Calculated properties

Within HSE06, on the structure from r2SCAN, of the electrons alone, at long wavelengths, triclinic K₃TaNb₂(BO₃)₆ (P1̄, no. 2) is found to have a HSE06 birefringence of 0.266 and a HSE06 refractive index of 1.775.

Ti6Sn7O26 (P-421m) was studied in HSE06, on the structure from r2SCAN, of the electrons alone, at long wavelengths, where its HSE06 birefringence equals 0.110 and its HSE06 refractive index equals 2.169.

Within HSE06, on the structure from r2SCAN+rVV10, of the electrons alone, at long wavelengths, orthorhombic LiTiO(PO₄) is found to have a HSE06 birefringence of 0.158 and a HSE06 refractive index of 1.841.

tetragonal SeO₂ (P4₁2₁2, no. 92) was studied in HSE06, on the structure from r2SCAN+rVV10, of the electrons alone, at long wavelengths, where its HSE06 birefringence equals 0.111 and its HSE06 refractive index equals 2.108. Experimentally, SeO2 (P42/mbc) has a size of the birefringence of 0.03 (at 589 nm) and a refractive index of 1.76 (at 589 nm).

Within HSE06, on the structure from r2SCAN+rVV10, of the electrons alone, at long wavelengths, rhombohedral Pb₄HfS₆ (R3̄c, no. 167) is found to have a HSE06 birefringence of 0.211 and a HSE06 refractive index of 3.213.

TeSeO4 (Pmc21) was studied in HSE06, on the structure from r2SCAN+rVV10, of the electrons alone, at long wavelengths, where its HSE06 birefringence equals 0.167 and its HSE06 refractive index equals 2.062.

cubic PtSnSe (P2₁3, no. 198) was studied in HSE06, on the structure from r2SCAN+rVV10, of the electrons alone, at long wavelengths, where its HSE06 birefringence equals 0.000 and its HSE06 refractive index equals 4.442.

hexagonal SnTe (P6₃mc, no. 186) was studied in HSE06, on the structure from r2SCAN+rVV10, of the electrons alone, at long wavelengths, where its HSE06 birefringence equals 1.632 and its HSE06 refractive index equals 4.076. In the lab, SnTe (Fm-3m) shows a refractive index of 6.5 (at 1000 nm, 298 K).

Within HSE06, on the structure from r2SCAN+rVV10, of the electrons alone, at long wavelengths, orthorhombic Bi₄Ti₃O₁₂ (Aea2, no. 41) is found to have a HSE06 birefringence of 0.081 and a HSE06 refractive index of 2.418. Measurements on Bi4Ti3O12 (phase not stated) find a refractive index of 2.59 (single crystal).

TiTeSe2O8 (C2/c) was studied in HSE06, on the structure from r2SCAN+rVV10, of the electrons alone, at long wavelengths, where its HSE06 birefringence equals 0.072 and its HSE06 refractive index equals 2.046.

trigonal WS₂ (P31m, no. 157) was studied in HSE06, on the structure from r2SCAN+rVV10, of the electrons alone, at long wavelengths, where its HSE06 birefringence equals 2.076 and its HSE06 refractive index equals 3.990. When WS2 (P63/mmc) is measured, the size of the birefringence is 1.31 (roughly, optically negative, for light of 1,550 nm, by spectroscopic ellipsometry, on exfoliated multilayer flakes). When WS2 (layered, uniaxial, P63/mmc) is measured, the refractive index is 2.44 (at 1550 nm, along c, spectroscopic ellipsometry).